We ran PBEsol on ordered Ta0.5Nb0.5Si2 in P4/mmm, no. 123 and found that its bulk modulus is 188 GPa.
When InGaAl2P4 in P-42m is calculated with PET-OMAD-S (machine-learned potential), the bulk modulus is 77 GPa.
We ran PBEsol on inverse perovskite K3AuO and found that its bulk modulus is 21 GPa.
We ran PET-OMAD-S (machine-learned potential) on pyrite-type PtP2 and found that its bulk modulus is 171 GPa.
We ran PBEsol on ordered Ta0.5Nb0.5Mo in P4/mmm, no. 123 and found that its bulk modulus is 241 GPa.
When Hf2TaC2N in P-3m1, no. 164 is calculated with PBEsol, the bulk modulus is 288 GPa.
When HfTi2N3 in I4/mmm, no. 139 is calculated with PBEsol, the bulk modulus is 286 GPa.
We ran optB88-vdW on LaSc3As4 in Pm-3m and found that its bulk modulus is 77 GPa.
We ran PET-OMat-S (machine-learned potential) on Ta2Mo3 in R-3m, no. 166 and found that its bulk modulus is 230 GPa.
We ran PBEsol on WMo2 in I4/mmm, no. 139 and found that its bulk modulus is 296 GPa.
We ran PET-MAD-S 1.6 (machine-learned potential) on AuAg2Sn in P-3m1 and found that its bulk modulus is 87 GPa.
When ordered Sc0.5Al0.5N in P3m1, no. 156 is calculated with PBEsol, the bulk modulus is 163 GPa.
Experimentally, YSb (Fm-3m) has a bulk modulus of 66 GPa (NaCl type). When B1 YSb is calculated with PBEsol, the bulk modulus is 65 GPa.
Measurements on MgSe (Fm-3m) find a bulk modulus of 62.8 GPa (powder, energy-dispersive X-ray diffraction under pressure). We ran PBEsol on rock-salt MgSe in Fm-3m and found that its bulk modulus is 66 GPa.
When Sr4H4Br3Cl in I4mm is calculated with PET-OMAD-S (machine-learned potential), the bulk modulus is 37 GPa.
In the lab, PbTe (Fm-3m) shows a bulk modulus of 41 GPa (cubic, polycrystal, 293 K). We ran PBEsol on rock-salt PbTe in Fm-3m, no. 225 and found that its bulk modulus is 45 GPa.